First-principles data

We ran MACE-MPA-0 (machine-learned potential) on K3Ta2NbO9 (space group P-3m1) (remark: without LO-TO splitting) and found that its highest zone-center phonon frequency is 857 cm-1.
We ran r2SCAN meta-GGA on orthorhombic TiCrRu5Ir (space group Amm2) (at 8 GPa) (remark: without LO-TO splitting) and found that its highest zone-center phonon frequency is 257 cm-1.
When MgGeO<sub>3</sub> ilmenite ((10-10)-plane biaxial strain: -1.5%) is calculated with HSE06 hybrid DFT (remark: without LO-TO splitting), the highest zone-center phonon frequency is 745 cm-1. When unstrained MgGeO3 (R-3) is measured, the highest zone-centre phonon is 722 cm⁻¹ (powder, Raman and infrared spectroscopy).
We ran GGA-PBEsol on lanthanum gold antimonide (LaAuSb<sub>2</sub>) (space group #129) (remark: without LO-TO splitting) and found that its highest zone-center phonon frequency is 159 cm-1.
We ran PET-MAD-S 1.6 (machine-learned potential) on the K-Na-Cd-Sn compound KNaCdSn (space group #216) (remark: without LO-TO splitting) and found that its highest zone-center phonon frequency is 161 cm-1.
When the Ni-Sn compound Ni<sub>3</sub>Sn (space group #139) ((110)-plane biaxial strain: -2%) is calculated with r2SCAN meta-GGA (remark: without LO-TO splitting), the highest zone-center phonon frequency is 270 cm-1.
We ran GGA-PBEsol on CoIr3Sb4Te4 (space group R3) (+1.2% biaxial strain in the (0001) plane) (remark: without LO-TO splitting) and found that its highest zone-center phonon frequency is 230 cm-1.
When zinc zirconium nitride (Zn<sub>2</sub>ZrN<sub>2</sub>) (space group #164) (at the lattice parameters of Mg<sub>2</sub>ZrN<sub>2</sub>) is calculated with PET-OMAD-S (machine-learned potential) (remark: without LO-TO splitting), the highest zone-center phonon frequency is 495 cm-1.
When Pb<sub>2</sub>TiSe<sub>2</sub>S<sub>2</sub> (space group #42) (at the lattice parameters of Cd<sub>2</sub>TiSe<sub>2</sub>S<sub>2</sub>) is calculated with r2SCAN meta-GGA (remark: without LO-TO splitting), the highest zone-center phonon frequency is 404 cm-1.
We ran PET-OMAD-S (machine-learned potential) on the Sr-Ag-Ga compound SrAg<sub>3</sub>Ga<sub>2</sub> (space group #191) (remark: without LO-TO splitting) and found that its highest zone-center phonon frequency is 191 cm-1.
We ran r2SCAN meta-GGA on Hf4N (space group Pm-3m) (-1.5% uniaxial strain along [001]) (remark: without LO-TO splitting) and found that its highest zone-center phonon frequency is 513 cm-1.
We ran GGA-PBEsol on RbAcSeTe (space group #160) (remark: without LO-TO splitting) and found that its highest zone-center phonon frequency is 131 cm-1.
When Zn<sub>2</sub>GeO<sub>4</sub> (space group #65) is calculated with GGA-PBEsol (remark: without LO-TO splitting), the highest zone-center phonon frequency is 713 cm-1. As measured, Zn2GeO4 (R-3) has a highest zone-centre phonon of 802 cm⁻¹ (micro-Raman).
We ran r2SCAN meta-GGA on hexagonal VSi<sub>2</sub> ([11-20] axis strained uniaxially by +2.4%) (remark: without LO-TO splitting) and found that its highest zone-center phonon frequency is 429 cm-1.
We ran PET-OMat-S+D3(BJ) (machine-learned potential) on SbS (space group #164) (sheared by +1.5% between the [11-20] and [0001] axes) (remark: without LO-TO splitting) and found that its highest zone-center phonon frequency is 264 cm-1.
We ran HSE06 hybrid DFT on cubic Ti6IrBi (space group Pm-3) (+1.5% (001) biaxial strain, out-of-plane dimension fixed) (remark: without LO-TO splitting) and found that its highest zone-center phonon frequency is 336 cm-1.